Computed values

Within PBEsol with Hubbard-I f levels, EuSO4 (Pnma) is found to have a calculated electronic gap E_g in the Hubbard-I treatment, where it is closed or a 4f state defines it of 3.9 eV.

Within r2SCAN+U, perovskite calcium ferrate(IV) (Pnma) is found to have a magnetization M of 0.80 μ_B/atom.

Within r2SCAN+U, cobalt difluoride (I-42d) is found to have a volume of 22.5 Å3/atom. When CoF2 (P42/mnm) is measured, the volume is 11.68 Å³/atom (293 K, diffraction).

Within DFT (r2SCAN), RbBiS2 (P63/mmc) is found to have a magnetization M of 0.00 μ_B/atom.

Te8Se (C2) was studied in r2SCAN+rVV10, where its ΔE_f equals -0.01 eV atom⁻¹.

BaSr2BN3 (P4mm) was studied in hybrid DFT (HSE06), where its calculated minimum direct energy gap equals 1.78 eV.

Within DFT (r2SCAN), K2Ba2Te2O9 (P-3m1) is found to have a magnetization M of 0.00 μ_B/atom.

HgAuI3 (Cc) was studied in r2SCAN+rVV10, where its volume equals 36.9 Å3/atom.

Within DFT (r2SCAN), Mg13TlPb5 (P3m1) is found to have a density of 5.22 g/cm3, an energy relative to the most stable decomposition products of 57 meV atom⁻¹, an atomisation energy per atom of 2.11 eV atom⁻¹ and an electronic density of states at the Fermi level N(E_F) of 0.20 per eV per atom.

Within r2SCAN+D4, α-hydrogen iodate is found to have a density of 4.79 g/cm3 and an energy relative to the most stable decomposition products of 0 meV atom⁻¹. Measurements on it find a density of 4.64 g/cm³ (α).

RbK2VO4 (Cc) was studied in DFT (r2SCAN), where its calculated bandgap energy equals 4.38 eV.

germanium(II) iodide (R-3m) was studied in r2SCAN+rVV10, where its magnetization M equals 0.00 μ_B/atom.

CrTiO3 (Cc) was studied in r2SCAN+U, where its density equals 4.80 g/cm3.

Within DFT (r2SCAN), Zr3Co4Sn3 (Imm2) is found to have a volume of 17.6 Å3/atom.

Within the RPA on the volume (on PBEsol's orbitals), KLiS (P6_3/mmc) is found to have a RPA equilibrium volume of 22.42 Å3/atom.

Cs2ScAlS4 (C2/c) (gap: HSE06, wavelength: 589, thickness: 500) was studied in an independent-particle absorption spectrum (r2SCAN, shifted to HSE06's gap), where its calculated blueshift of the optical absorption onset from the electronic band gap equals 0.14 eV, its refractive index at a wavelength of 589 nm equals 2.03 and its birefringence value (Δn) at λ = 589 nm equals 0.024.